Simulation summary

TaNbGe (I4mm) | SOGGA | V/N 16.6 Å^3/atom
hexagonal zirconium telluride ZrTe (P6̄m2, hexagonal) | PET-OMAD-S (machine-learned potential) | V/N 23.4 Å^3/atom; vs experiment: volume = 23.68 Å³/atom (diffraction)
cubic strontium titanium oxide Sr₆TiO₈ (Fm3̄m, cubic) | GGA-PBEsol | V/N 16.6 Å^3/atom
monoclinic La₂Lu₂PSbBi₂ (P2/m, monoclinic) | GGA-PBEsol | V/N 29.4 Å^3/atom
orthorhombic TiAl₅ intermetallic (Amm2, orthorhombic) | SCAN | V/N 16.0 Å^3/atom
In2Al5P3As4 (R3m), -1.5% uniaxial strain along [0001] | r2SCAN+D4 | V/N 22.9 Å^3/atom
trigonal cadmium mercury zinc telluride CdHg₂ZnTe₄ (P3m1, trigonal) | r2SCAN+SOC | V/N 33.5 Å^3/atom
tetragonal Cs₂TiBr₄Cl₂ (I4/mmm, tetragonal) | LDA | V/N 29.1 Å^3/atom
hexagonal AgAu₂Al intermetallic (P6₃/mmc, hexagonal) | r2SCAN+SOC | V/N 17.8 Å^3/atom
paramontroseite VO2 (Pnma), +2.4% biaxial strain in the (010) plane | SevenNet-0 (machine-learned potential) | V/N 11.6 Å^3/atom; vs experiment: unstrained VO2 (Pnma): volume = 11.21 Å³/atom (diffraction)
tetragonal Au₂CaSiTe₄ (I4̄2m, tetragonal) | PET-OMat-S (machine-learned potential) | V/N 33.1 Å^3/atom
orthorhombic scandium indium gallium nitride Sc₃In₂GaN₆ (Amm2, orthorhombic) | SevenNet-l3i5 (machine-learned potential) | V/N 11.8 Å^3/atom
rhombohedral CsNO₃ (R3m, rhombohedral) | HSE12s | V/N 21.4 Å^3/atom; vs experiment: CsNO3 (P31): volume = 18.00 Å³/atom (diffraction)
rhombohedral ScCuAu₃Sn intermetallic (R3m, rhombohedral) | r²SCAN | V/N 18.5 Å^3/atom
AgSbS (C2/m) | r²SCAN | V/N 24.7 Å^3/atom
monoclinic lithium tantalum fluoride LiTaF₆ (C2/m, monoclinic) | r²SCAN | V/N 14.1 Å^3/atom